## Sr4GeSi3O8(OH)8 (No. 3), carriers: electrons
HSE06 with spin-orbit coupling where it matters, over all directions results
electron effective mass m*: 0.48 mₑ

## zincblende zinc(II) oxide
r²SCAN+rVV10, without spin-orbit coupling, over all directions results
electron effective mass m*: 0.19 mₑ
experiment: ZnO (P63mc): electron mass 0.3 m_e

## BeTe (P63mc)
r²SCAN+rVV10 results
electron effective mass m*: 0.40 mₑ

## Y2AgGaO5 (No. 157)
r²SCAN, without spin-orbit coupling, over all directions results
electron effective mass m*: 0.49 mₑ

## dolomite-type BaSn(BO3)2
HSE06 with spin-orbit coupling where it matters, over all directions results
electron effective mass m*: 0.68 mₑ

## orthorhombic Bi2MoO6
HSE06 with spin-orbit coupling where it matters, over all directions results
electron effective mass m*: 1.60 mₑ

## BIBO (BiBO)
r2SCAN results
electron effective mass m*: 0.99 mₑ

## orthorhombic perovskite YGaO3
r²SCAN, without spin-orbit coupling, over all directions results
electron effective mass m*: 0.48 mₑ

## Dy2Hf2O7 pyrochlore
r²SCAN+rVV10 results
electron effective mass m*: 0.65 mₑ

## CdZnSeS (No. 16)
r²SCAN, without spin-orbit coupling, over all directions results
electron effective mass m*: 0.15 mₑ

## Li3Zn2Be2Al3S10 (No. 122)
r²SCAN, without spin-orbit coupling, over all directions results
electron effective mass m*: 0.41 mₑ

## Pb2ThO4 (No. 139)
r²SCAN, over all directions results
electron effective mass m*: 0.35 mₑ